Simulation summary

DFT-PBE gives Ta3MnFe2 [P-3m1] a formation energy of -0.18 eV per atom. DFT-PBE gives Ni₃B₄As₄ [P4̄3m] a volume of 12.5 Å³ per atom. DFT (r2SCAN) gives Tl₂HgSnS₄ [I4̄2m] a mass that the first step takes up as O2 of 11.2 %. DFT (r2SCAN) gives Na2S [Pmm2] a volume of 23.9 Å³ per atom. In experiments on Na2S (Fm-3m), the volume is 23.39 Å³/atom (diffraction). r2SCAN+U predicts that LiNi₂AlO₄ [Cmmm] has a formation energy of -2.13 eV per atom. DFT (r2SCAN) predicts that TlInBr2 [R-3m] has a density of 5.39 g/cm³, an energy above competing phases of 32 meV/atom and a cohesive energy of 2.63 eV/atom. DFT-PBE gives Na2Nb3B14 [P6/mmm] a volume of 9.2 Å³ per atom. DFT (r2SCAN) predicts that Th(CN₂)₂ [P4/mcc] has a magnetic moment of 0.00 μB per atom. DFT (r2SCAN) predicts that Sc2FeH2 [I4/mmm] (no spin) has a volume of 11.5 Å³ per atom. DFT (r2SCAN) gives ZrOsGe [P6̄2m] a density of 11.80 g/cm³, an energy above competing phases of 21 meV/atom, a cohesive energy of 6.58 eV/atom and a states at Fermi level of 0.44 per eV per atom. DFT (r2SCAN) gives LiEuAlH6 [F-43m] a formation energy of -0.39 eV per atom. DFT (r2SCAN) predicts that SrCa3Sn2 [Pn-3m] has a magnetic moment of 0.00 μB per atom.